{"formula": "Zn2P2S6", "sg": "C2/m", "experiment": "a = 5.98, b = 10.347, c = 6.806 Å (295 K, powder XRD, on the paper's own axes)", "xc": "r²SCAN0", "cell length a [Å]": 5.962, "lattice parameter b [Å]": 10.327, "lattice parameter c [Å]": 7.001, "unit-cell angle β [degrees]": 106.41}
{"formula": "orthorhombic OsB2", "sg": "Pmmn", "experiment": "a = 4.685, b = 2.873, c = 4.077 Å (orthorhombic, powder XRD, on the paper's own axes)", "xc": "r²SCAN", "cell length a [Å]": 2.876, "lattice parameter b [Å]": 4.683, "lattice parameter c [Å]": 4.075}